Calculated properties

HSE06 gives PrHfF7 (space group #4) a κL along a at 300 K (HSE06, BTE) of 1.26 W/(m K), a κL along b at 300 K (BTE, HSE06) of 1.38 W/(m K), a component of the lattice thermal conductivity tensor along c at 300 K (DFT-HSE06, BTE) of 1.04 W/(m K), a thermal-conductivity-weighted median phonon mean free path at 300 K from HSE06 BTE calculations of 7.4 nm, an average lattice thermal conductivity without isotope scattering at 300 K from the Boltzmann transport equation using HSE06 of 1.22 W/(m K) and a HSE06-BTE ratio of four-phonon to total scattering for heat-conducting modes at T = 300 K of 28.2 %.
HSE06 gives rhombohedral LaAlO3 (space group R-3c) a κL along a at 300 K (HSE06, BTE) of 8.05 W/(m K), a κL along b at 300 K (BTE, HSE06) of 8.05 W/(m K), a component of the lattice thermal conductivity tensor along c at 300 K (DFT-HSE06, BTE) of 10.38 W/(m K), a thermal-conductivity-weighted median phonon mean free path at 300 K from HSE06 BTE calculations of 3.8 nm, an average lattice thermal conductivity without isotope scattering at 300 K from the Boltzmann transport equation using HSE06 of 8.84 W/(m K) and a HSE06-BTE ratio of four-phonon to total scattering for heat-conducting modes at T = 300 K of 10.2 %. Experiment gives it a thermal conductivity of 11.5 W/(m K) (295 K, dc heated bar) and a thermal conductivity of 9 W/(m K) (295 K).
HSE06 gives scandium(III) phosphate (space group #63) a κL along a at 300 K (HSE06, BTE) of 11.47 W/(m K), a κL along b at 300 K (BTE, HSE06) of 6.74 W/(m K), a component of the lattice thermal conductivity tensor along c at 300 K (DFT-HSE06, BTE) of 9.03 W/(m K), a thermal-conductivity-weighted median phonon mean free path at 300 K from HSE06 BTE calculations of 23.1 nm, an average lattice thermal conductivity without isotope scattering at 300 K from the Boltzmann transport equation using HSE06 of 9.09 W/(m K) and a HSE06-BTE ratio of four-phonon to total scattering for heat-conducting modes at T = 300 K of 6.4 %.
HSE06 gives GePN3 (space group P21) a κL along a at 300 K (HSE06, BTE) of 56.75 W/(m K), a κL along b at 300 K (BTE, HSE06) of 65.77 W/(m K), a component of the lattice thermal conductivity tensor along c at 300 K (DFT-HSE06, BTE) of 52.85 W/(m K), a thermal-conductivity-weighted median phonon mean free path at 300 K from HSE06 BTE calculations of 390.7 nm, an average lattice thermal conductivity without isotope scattering at 300 K from the Boltzmann transport equation using HSE06 of 60.87 W/(m K) and a HSE06-BTE ratio of four-phonon to total scattering for heat-conducting modes at T = 300 K of 3.2 %.